Calculations on tetragonal Cs2SrBr2Cl2 [I4/mmm] with r2SCAN+rVV10 yield a ρ of 3.45 g cm⁻³ and a cohesive energy of 3.71 eV atom⁻¹.
Calculations on tetragonal TaPO2N2 [I41md] with a learned potential, at 300 K with vibrations, on a structure that the potential relaxed and DFT didn't yield a finite-temperature volume V at room temperature (MLIP, vibrations included) of 10.18 Å³/atom.
Calculations on TlFeF4 [I41/a] with GGA-PBE yield an enthalpy of formation of -2.1 eV atom⁻¹.
Calculations on trigonal Si4BC4S [P3m1] (start: r²SCAN) with G₀W₀@r2SCAN yield a lowest direct E_g^QP (G0W0 from r2SCAN) of 3.90 eV and a minimum direct gap minus fundamental gap from G0W0 on top of r2SCAN of 1.58 eV.
With r²SCAN, we obtain for Na2TiGe2O7 [P-1] a ρ of 3.92 g cm⁻³ and a cohesive energy of 5.14 eV atom⁻¹.
With r²SCAN, we obtain for hexagonal SrPt3Al2 [P6/mmm] a V/N of 18 Å³/atom. Experiment gives it a volume of 18.02 Å³/atom (293 K, diffraction).
Calculations on rambergite (MnS) with r2SCAN+rVV10 yield a current spin polarization along the optimal direction of 0.0 %, a largest altermagnetic splitting between spin-up and spin-down bands of 0.00 eV, a mean altermagnetic band splitting of 0.000 eV and an energy gain of the most stable altermagnetic configuration over the lowest non-altermagnetic one of -53.5 meV per magnetic atom.
With PBEsol+DMFT at 600 K, paramagnetic, we obtain for tetragonal La2NiO4 [I4/mmm] (double counting: following, kelvin: 600) a charge gap of the paramagnetic DMFT solution of 0.9 eV, a largest long-lived local moment along one axis in paramagnetic DMFT of 1.8 μ_B and a max. local √⟨m_z²⟩ (DMFT) of 1.88 μ_B. When La2NiO4 (K2NiF4 type, I4/mmm) is measured, the band gap is 4.0 eV.
With r2SCAN+rVV10, we obtain for trigonal Th2(CN2)N2 [P-3m1] a V/N of 16 Å³/atom.
With HSE, we obtain for elpasolite Cs2NaBiF6 [Fm-3m] a calculated direct band gap of 6.68 eV.
Calculations on orthorhombic ZnVSiO4 [Cmcm] with r2SCAN+U yield a magnetic moment of 0.0 μ_B/atom.
Calculations on zinc-blende CdS with HSEsol yield a V/N of 25 Å³/atom. When it is measured, the volume is 24.81 Å³/atom (diffraction).